Calculated properties

Q: What does optB88-vdW give for a sheet of TaMoS4 [Pm] (1 layer)?
A: The work function φ is 6.20 eV.

Q: What does DFT (PBE) give for the (100) facet of nickel monosilicide [Pmmn] (film thickness 9.0 Å)?
A: The work function φ is 4.77 eV.
Measurements on NiSi (Pnma) find a work function of 4.7 eV.

Task: estimate the DFT (PBEsol) result for a slab model of the (101) surface of LaFe2P2 (roughly 7 angstroms thick, using the ordered phase's crystallographic axes) (remark: doubtful).
Answer: work function φ 4.61 eV

Task: estimate the DFT (r2SCAN) result for the (010) facet of TiVO4 [Pmn21] (film thickness 7.4 Å).
Answer: work function φ 5.02 eV

Q: What does MS2 give for the (010) facet of ordered Si1.5Ge0.5C [Cc] (film thickness 5.1 Å)?
A: The work function φ is 5.17 eV.

Q: What does DFT (PBEsol) give for the (11-20) facet of Nb2SC MAX phase [P63/mmc] (film thickness 4.9 Å)?
A: The work function φ is 3.95 eV.

Task: estimate the DFT (PBEsol) result for the (11-20) facet of CSi7 [R3m] (film thickness 9.1 Å).
Answer: work function φ 4.95 eV

Q: What does DFT (PBEsol) give for a slab model of the (100) surface of chromium dioxide (about 9 Å thick, with sulfur in place of the outermost oxygen)?
A: The work function φ is 5.74 eV.

Q: What does DFT (PBEsol) give for the (100) facet of NiCu [C2/m] (film thickness 13.6 Å)?
A: The work function φ is 4.55 eV.

Task: estimate the DFT (PBEsol) result for the (110) facet of L10 PdNi (film thickness 5.6 Å).
Answer: work function φ 5.05 eV

Q: What does DFT (PBEsol) give for the (001) facet of silicon-II (film thickness 7.2 Å)?
A: The work function φ is 4.49 eV.
Experiment gives Si (Fd-3m) a work function of 4.8 eV (single crystal, (001) face, clean 2x1 reconstructed surface, doping below 1e18 cm-3, photoemission yield spectroscopy).

Q: What does DFT (PBEsol) give for a slab model of the (001) surface of tin (about 9 Å thick, with bismuth in place of the outermost tin) (remark: doubtful)?
A: The work function φ is 3.84 eV.

Task: estimate the optB86b-vdW result for a nanosheet of carbon [R-3m] (4 ML) (remark: doubtful).
Answer: work function φ 4.42 eV
As measured, C (graphene, P63/mmc) has a work function of 4.6 eV (monolayer).

Task: estimate the DFT (PBE) result for the (001) facet of manganese selenide [Fm-3m] (film thickness 13.1 Å) (remark: not the ground state).
Answer: work function φ 3.92 eV

Task: estimate the DFT (PBE) result for the (110) facet of TiSiGe [F222] (film thickness 8.5 Å).
Answer: work function φ 3.99 eV

Task: estimate the DFT (r2SCAN) result for the (100) facet of TaWN2 [Imm2] (film thickness 4.4 Å).
Answer: work function φ 4.22 eV